Computed values

| formula | space group | system | method | remark | result | measured |
|---|---|---|---|---|---|---|
| Zr3Pt2PdZn3(10-10) | P-62m | slab thickness = 12.4 Å | r²SCAN+SOC | - | density of states within about 0.2 eV of the Fermi level 0.656 states/eV per atom | - |
| LaZrNbN3 | P21/m | (010) surface, 9.9 Å film | r²SCAN+SOC | - | density of states within about 0.2 eV of the Fermi level 0.397 states/eV per atom | - |
| Ga4C3 | C2/m | - | DFT-r2SCAN | doubtful: two programs disagree under PBEsol | median energy of the optical transitions 5.060 eV | - |
| Hf3Sn2S2Se8 | P-3m1 | lead incorporated on the tin sublattice, 1 out of 6 | DFT (LDA) | doubtful: it includes the strain energy of another functional's geometry | substitution energy 1.15 eV | - |
| CdI2-type titanium ditelluride | - | vanadium incorporated on the titanium sublattice, 1 out of 9 | PET-OMat-S (machine-learned potential) | doubtful: it includes the strain energy of another functional's geometry | substitution energy 1.13 eV | - |
| Ni6Zn8Ga | R-3 | - | DFT-r2SCAN | - | density of states within about 0.4 eV of the Fermi level 0.498 states/eV per atom | - |
| Cs3RbHg2Sn2 | Pm | neutral missing tin atom (site 1 of 2), 32-site supercell | DFT-HSE06 | doubtful | net spin moment of the cell 0.250 μB; largest spin moment on one atom 0.005 μB | - |
| scheelite-type scandium vanadate | I41/a | - | PBE0 | - | theoretical widest gap near the Fermi level 4.751 eV; theoretical gap between filled and empty levels 4.751 eV | ScVO4 (I41/amd): optical gap 3.49 eV (77 K, lowest band of the luminescence excitation spectrum) |
| LiScPdGe(110) | F-43m | slab thickness = 8.8 Å | PET-OMat-S (machine-learned potential) | - | surface energy 1.07 J/m² | - |
| Mg2In4AlZnSn4 | I222 | - | PET-MAD-S 1.6 (machine-learned potential) | - | formation energy 0.01 eV per atom | - |
| GaAl5N3P3 | P3m1 | Te substituting for P (next to 4 Al), 1 in 12 | r²SCAN+D3(BJ) | doubtful | substitution energy 2.10 eV | - |
| Al4Zr2C5 | R-3m | indium incorporated on the aluminum sublattice (site 2 of 2), with 25% indium | LAK | - | density of states within about 0.4 eV of the Fermi level 0.117 states/eV per atom | - |
| Hg2Zn3Se5 | Cm | neutral selenium-on-mercury antisite (site 2 of 2), relative to the pure elements, supercell of 30 atoms | DFT-HSE06 | - | formation energy 1.88 eV | - |
| TaRu2Pt | P4/mmm | neutral tantalum-on-platinum antisite, relative to the pure elements, supercell of 32 atoms | DFT-HSE06 | doubtful: it includes the strain energy of another functional's geometry | formation energy 1.77 eV | - |
| CrMn3Ni2 | Amm2 | - | MACE-MPA-0 (machine-learned potential) | - | shear modulus (Hill average) 38.95 GPa; Young's modulus (Hill average) 101.0 GPa; highest zone-centre vibration of the computed cell 217.1 cm⁻¹; Poisson's ratio (Hill average) 0.296; longitudinal speed of sound in a polycrystal 4.091 km/s; transverse speed of sound in a polycrystal 2.201 km/s | - |
| RbCrSe2 | P-3m1 | chlorine incorporated on the selenium sublattice, 1 out of 18 | DFT-PBEsol | - | net spin moment of the cell 28 μB; largest spin moment on one atom 3.084 μB | - |
| BaInP | P4/nmm | neutral In-on-Ba antisite, 24-atom cell, from the pure elements | AM05 | doubtful: it includes the strain energy of another functional's geometry | formation energy 2.98 eV | - |
| HfTi4C5 | C2/m | neutral missing carbon atom (next to 2 Hf and 4 Ti), 30-site supercell | DFT-r2SCAN | - | density of states within about 0.4 eV of the Fermi level 0.178 states/eV per atom | - |
| W2Mo4RuIr | Pmmm | - | DFT-PBEsol | - | elastic Debye temperature 397.4 K | - |
| AuAg2 | I4/mmm | - | r²SCAN+SOC | - | density of states within about 0.4 eV of the Fermi level 0.264 states/eV per atom | - |
| BiGaSe3(001) | P21/m | slab thickness = 20.0 Å | DFT-r2SCAN | - | surface energy 0.34 J/m² | - |
| In4GaP5(100) | I-4 | slab thickness = 18.3 Å | optPBE-vdW | - | ionization potential 4.73 eV | - |
| CuIn3 | P21/m | (110) surface, 7.1 Å film | DFT-PBEsol | doubtful | density of states within about 0.2 eV of the Fermi level 0.385 states/eV per atom | - |
| SnGe3Te4 | Pm | neutral tin-on-tellurium antisite (site 4 of 4), 32-site supercell | rVV10 | - | theoretical gap between filled and empty levels 0.000 eV | - |